PET-OMat-S (machine-learned potential) gives TiCrCSi (R3m) a C<sub>44</sub> of 13.75 GPa, a Voigt-Reuss-Hill Poisson ratio ν<sub>VRH</sub> of 0.409, a longitudinal wave velocity of the polycrystalline aggregate of 6.448 km/s, a shear sound speed (polycrystalline) of 2.533 km/s and an elastic-constant Debye temperature T<sub>D</sub> of 374.0 K. r²SCAN predicts that Au2HgSiTe4 (I-42m) has a C<sub>44</sub> of 23.59 GPa, a Voigt-Reuss-Hill Poisson ratio ν<sub>VRH</sub> of 0.363, a longitudinal wave velocity of the polycrystalline aggregate of 3.102 km/s, a shear sound speed (polycrystalline) of 1.438 km/s and an elastic-constant Debye temperature T<sub>D</sub> of 153.6 K. GGA-PBE gives Al3NP2 (P3m1) a C<sub>44</sub> of 44.35 GPa, a Voigt-Reuss-Hill Poisson ratio ν<sub>VRH</sub> of 0.290, an estimated Vickers hardness (empirical correlation) of 7.189 GPa, a longitudinal wave velocity of the polycrystalline aggregate of 7.981 km/s, a shear sound speed (polycrystalline) of 4.340 km/s and an elastic-constant Debye temperature T<sub>D</sub> of 558.7 K. PBE+D3(BJ) gives In2TeSe (R3m) a C<sub>44</sub> of 10.72 GPa and a Voigt-Reuss-Hill Poisson ratio ν<sub>VRH</sub> of 0.275. MACE-MPA-0 (machine-learned potential) predicts that Ca2AlNbO6 (P4/mmm) has a C<sub>44</sub> of 72.07 GPa. r²SCAN predicts that LiCo<sub>2</sub>Sn (Fm-3m) has a C<sub>44</sub> of 103.0 GPa, a Voigt-Reuss-Hill Poisson ratio ν<sub>VRH</sub> of 0.264, a longitudinal wave velocity of the polycrystalline aggregate of 5.550 km/s, a shear sound speed (polycrystalline) of 3.143 km/s and an elastic-constant Debye temperature T<sub>D</sub> of 446.1 K. MACE-MPA-0 (machine-learned potential) predicts that Sr2HfZrO6 (P4/mmm) has a C<sub>44</sub> of 77.45 GPa, a Voigt-Reuss-Hill Poisson ratio ν<sub>VRH</sub> of 0.255, a longitudinal wave velocity of the polycrystalline aggregate of 6.771 km/s, a shear sound speed (polycrystalline) of 3.881 km/s and an elastic-constant Debye temperature T<sub>D</sub> of 526.6 K. GGA-PBEsol gives Ni<sub>2</sub>ZnPb (Fm-3m) a C<sub>44</sub> of 29.96 GPa, a Voigt-Reuss-Hill Poisson ratio ν<sub>VRH</sub> of 0.428, a longitudinal wave velocity of the polycrystalline aggregate of 3.701 km/s, a shear sound speed (polycrystalline) of 1.313 km/s and an elastic-constant Debye temperature T<sub>D</sub> of 183.6 K. SevenNet-l3i5 (machine-learned potential) gives CdZn<sub>5</sub>STe<sub>5</sub> (P3m1) a C<sub>44</sub> of 15.22 GPa. PET-MAD-S 1.6 (machine-learned potential) gives Hf7Nb2 (P-6m2) a C<sub>44</sub> of 38.63 GPa. PET-OMat-S (machine-learned potential) gives CoPtFe (I4mm) a C<sub>44</sub> of 82.51 GPa, a Voigt-Reuss-Hill Poisson ratio ν<sub>VRH</sub> of 0.398, a longitudinal wave velocity of the polycrystalline aggregate of 4.217 km/s, a shear sound speed (polycrystalline) of 1.733 km/s and an elastic-constant Debye temperature T<sub>D</sub> of 248.5 K. MACE-MPA-0 (machine-learned potential) gives KMgYN2 (P-4m2) a C<sub>44</sub> of 6.12 GPa and a Voigt-Reuss-Hill Poisson ratio ν<sub>VRH</sub> of 0.294. MACE-MPA-0 (machine-learned potential) predicts that Ba<sub>2</sub>PbSnO<sub>6</sub> (P4/mmm) has a C<sub>44</sub> of 59.01 GPa, a Voigt-Reuss-Hill Poisson ratio ν<sub>VRH</sub> of 0.258, a longitudinal wave velocity of the polycrystalline aggregate of 5.196 km/s, a shear sound speed (polycrystalline) of 2.966 km/s and an elastic-constant Debye temperature T<sub>D</sub> of 392.8 K. PET-OMAD-S+D3(BJ) (machine-learned potential) gives In<sub>3</sub>GaTe<sub>2</sub>Se<sub>2</sub> (P3m1) a C<sub>44</sub> of 13.72 GPa. RPBE predicts that Ba3GeTe4 (Pm-3m) has a C<sub>44</sub> of 11.74 GPa. MACE-MPA-0+D3(BJ) (machine-learned potential) predicts that AgCu<sub>3</sub>O<sub>2</sub> (R-3m) has a C<sub>44</sub> of 1.15 GPa, a Voigt-Reuss-Hill Poisson ratio ν<sub>VRH</sub> of 0.470, a longitudinal wave velocity of the polycrystalline aggregate of 3.869 km/s, a shear sound speed (polycrystalline) of 0.914 km/s and an elastic-constant Debye temperature T<sub>D</sub> of 129.3 K. PET-OMat-S (machine-learned potential) gives TiNbRu<sub>4</sub>Al<sub>2</sub> (P4/mmm) a C<sub>44</sub> of 95.42 GPa. r²SCAN predicts that fluorite-type lanthanum dihydride has a C<sub>44</sub> of 51.45 GPa, a Voigt-Reuss-Hill Poisson ratio ν<sub>VRH</sub> of 0.259, a longitudinal wave velocity of the polycrystalline aggregate of 4.694 km/s, a shear sound speed (polycrystalline) of 2.678 km/s and an elastic-constant Debye temperature T<sub>D</sub> of 358.1 K. In experiments on it, the Debye temperature is 348 K (calorimetric, low-temperature heat capacity). PET-MAD-S 1.6 (machine-learned potential) gives Pb<sub>2</sub>NCl (R-3m) a C<sub>44</sub> of 24.70 GPa, a Voigt-Reuss-Hill Poisson ratio ν<sub>VRH</sub> of 0.384, a longitudinal wave velocity of the polycrystalline aggregate of 3.058 km/s, a shear sound speed (polycrystalline) of 1.329 km/s and an elastic-constant Debye temperature T<sub>D</sub> of 157.4 K. GGA-PBEsol gives L12 YAl3 (Pm-3m) a C<sub>44</sub> of 67.42 GPa, a Voigt-Reuss-Hill Poisson ratio ν<sub>VRH</sub> of 0.181, a longitudinal wave velocity of the polycrystalline aggregate of 6.701 km/s, a shear sound speed (polycrystalline) of 4.181 km/s and an elastic-constant Debye temperature T<sub>D</sub> of 515.7 K. LDA predicts that niobium monoarsenide (I4<sub>1</sub>md) has a C<sub>44</sub> of 95.62 GPa, a Voigt-Reuss-Hill Poisson ratio ν<sub>VRH</sub> of 0.275, a longitudinal wave velocity of the polycrystalline aggregate of 6.191 km/s, a shear sound speed (polycrystalline) of 3.451 km/s and an elastic-constant Debye temperature T<sub>D</sub> of 446.8 K. Experiment gives it a Debye temperature of 450 K (Weyl semimetal phase, single crystal, calorimetric, thermal relaxation calorimetry). PET-OMat-S (machine-learned potential) gives Hf3Si3N8 (R3) a C<sub>44</sub> of 85.70 GPa, a Voigt-Reuss-Hill Poisson ratio ν<sub>VRH</sub> of 0.289, a longitudinal wave velocity of the polycrystalline aggregate of 6.013 km/s, a shear sound speed (polycrystalline) of 3.277 km/s and an elastic-constant Debye temperature T<sub>D</sub> of 477.4 K. PET-OMat-S (machine-learned potential) gives PtCoFe6 (R-3m) a C<sub>44</sub> of 70.92 GPa, a Voigt-Reuss-Hill Poisson ratio ν<sub>VRH</sub> of 0.295, a longitudinal wave velocity of the polycrystalline aggregate of 5.243 km/s, a shear sound speed (polycrystalline) of 2.828 km/s and an elastic-constant Debye temperature T<sub>D</sub> of 407.2 K. PET-OMat-S+D3(BJ) (machine-learned potential) predicts that lithium indium ditelluride (R3m) has a C<sub>44</sub> of 8.48 GPa, a Voigt-Reuss-Hill Poisson ratio ν<sub>VRH</sub> of 0.335, a longitudinal wave velocity of the polycrystalline aggregate of 2.777 km/s, a shear sound speed (polycrystalline) of 1.384 km/s and an elastic-constant Debye temperature T<sub>D</sub> of 146.1 K.